{"formula": "GeBiSbSe4", "sg": "I-4m2, No. 119", "case": "P = 1.5 GPa", "xc": "r²SCAN", "theoretical energy gap [eV]": 0.0}
{"formula": "PbGe4S5", "sg": "I4/mmm, No. 139", "case": "in the PbSn4S5 lattice", "xc": "GGA-PBEsol", "mean nearest-neighbor separation [Å]": 2.506, "mean Ge-site bond distance (CN = 6) [Å]": 2.872}
{"formula": "HfGeO4", "sg": "Cmmm, No. 65", "case": "uniaxial [010] strain of +1.5%, laterally clamped", "xc": "MACE-MPA-0 (machine-learned potential)", "strain-induced change in total energy [meV/atom]": 3.248, "stress along the uniaxial loading direction (positive for tension) [GPa]": 6.074}
{"formula": "In3PAs2", "sg": "P3m1", "xc": "GGA-PBE", "enthalpy of formation [eV per atom]": -0.2}
{"formula": "Au3In4Sn2", "sg": "P-3m1, No. 164", "case": "P-3m1 atomic arrangement with 67% mixed pairs", "xc": "GGA-PBEsol", "electronic density of states near the Fermi level (within about 0.2 eV) [states/eV per atom]": 0.350, "energy relative to the P3m1 ordering [meV/atom]": 0.325}
{"formula": "NbAl5", "sg": "P-3m1, No. 164", "xc": "PET-MAD-S 1.6 (machine-learned potential)", "V/N [Å³/atom]": 16}
{"formula": "CdZnS2", "sg": "P3m1, No. 156", "case": "(10-10) in-plane biaxial strain of +2.4%, no out-of-plane cell relaxation", "xc": "mBJ", "hole effective mass (harmonic mean over directions) [m0]": 0.843}
{"formula": "TiO2", "sg": "P42/nmc", "case": "on the lattice of ZrO2", "expt.": "unstrained TiO2 (rutile, P42/mnm): highest zone-centre phonon 24.78 THz (B2g mode, Raman scattering)", "xc": "GGA-PBEsol", "remark": "without LO-TO splitting", "maximum zone-center phonon frequency (no LO-TO splitting) [1/cm]": 562}
{"formula": "Gd2O2Se", "sg": "I4/mmm, No. 139", "xc": "GGA-PBEsol", "theoretical density [g/cc]": 7.993, "mean nearest-neighbor separation [Å]": 2.447, "lattice parameter a [Å]": 3.823, "lattice parameter c [Å]": 12.09, "mean Se-site bond distance (CN = 22) [Å]": 3.570}
{"formula": "CsSnI2Br perovskite", "sg": "P4/mmm, No. 123", "case": "under uniaxial strain of -1% in the [100] direction", "xc": "GGA-PBEsol", "V/N [Å³/atom]": 44}
{"formula": "HfTaO4", "sg": "P21/c, No. 14", "xc": "SevenNet-0 (machine-learned potential)", "Voigt–Reuss–Hill shear modulus [GPa]": 58.51, "modulus of elasticity (Hill average) [GPa]": 160.0, "Poisson's ratio from the Hill-averaged bulk and shear moduli": 0.367, "speed of sound (longitudinal, polycrystalline) [km/s]": 5.438, "isotropic aggregate VS [km/s]": 2.492, "Debye temperature from elastic wave velocities [K]": 360.9}
{"formula": "NaLiBa2As2", "sg": "P-62m, No. 189", "case": "(10-10) in-plane biaxial strain of +3%, no out-of-plane cell relaxation", "xc": "CHGNet 0.3.0 (machine-learned potential)", "strain-induced change in total energy [meV/atom]": 8.336, "mean in-plane stress (negative in compression) [GPa]": 1.400}
{"formula": "L12 Pt3Ga", "sg": "Pm-3m, No. 221", "expt.": "formation enthalpy -165 kJ/mol (powder, direct synthesis calorimetry at 1373 K)", "xc": "r²SCAN", "enthalpy of formation [eV per atom]": -0.5}
{"formula": "Sn2SiGeS4Se4", "sg": "C2, No. 5", "xc": "GGA-PBEsol", "V/N [Å³/atom]": 27}
{"formula": "TiSiO4", "sg": "Cmmm, No. 65", "case": "in the SnSiO4 lattice", "xc": "GGA-PBEsol", "mean nearest-neighbor separation [Å]": 1.876, "mean Ti-site bond distance (CN = 6) [Å]": 1.995}
{"formula": "Pt2HfSi", "sg": "P21/m, No. 11", "xc": "PET-OMat-S (machine-learned potential)", "remark": "doubtful: it relaxed to a cell whose proportions differ from the given one's by over 8%; without LO-TO splitting", "maximum zone-center phonon frequency (no LO-TO splitting) [1/cm]": 361}